- Hf4GeSiC2 (P-6m2, hexagonal): DFT-r2SCAN average volume per atom 15.6 Å³/atom
- Sr3MnN4 (P1): DFT-r2SCAN average volume per atom 16.5 Å³/atom
- NaRhF6 (C2/m): DFT-r2SCAN average volume per atom 15.6 Å³/atom
- Ti6NbMo2 (P-3m1, trigonal): DFT-r2SCAN average volume per atom 16.7 Å³/atom
- HfTi2S (Cmcm, orthorhombic): DFT-r2SCAN average volume per atom 16.1 Å³/atom
- Rb2SrPbF6 (Fm-3m, cubic): DFT-r2SCAN average volume per atom 21.6 Å³/atom
- Ca3Ta3WN8 (R-3m, rhombohedral): DFT-r2SCAN average volume per atom 12.5 Å³/atom
- Li6Eu5Sn9 (Cmcm, orthorhombic): DFT-r2SCAN average volume per atom 26.0 Å³/atom [experiment: volume 26.21 Å³/atom (293 K, diffraction)]
- AgTeO2F (P21/m): r2SCAN+rVV10 average volume per atom 15.6 Å³/atom
- 2H-VTe2: r2SCAN+rVV10 average volume per atom 25.7 Å³/atom [experiment: VTe2 (C2/m): volume 24.47 Å³/atom (diffraction)]
- Sr2Cu3ZnAl4 (P-4m2): DFT-r2SCAN average volume per atom 19.5 Å³/atom
- PdRhTe (P21/m, monoclinic): DFT-r2SCAN average volume per atom 17.8 Å³/atom
- CaZn2Sb2 (P-3m1, trigonal): r2SCAN+rVV10 average volume per atom 25.1 Å³/atom [experiment: volume 25.50 Å³/atom (diffraction)]
- ZrTiNi2Sn2 (Pm, monoclinic): DFT-r2SCAN average volume per atom 18.1 Å³/atom
- Cs2CuP (Cmcm, orthorhombic): r2SCAN+rVV10 average volume per atom 31.8 Å³/atom
- NbCo4B2 (Cmmm, orthorhombic): DFT-r2SCAN average volume per atom 9.9 Å³/atom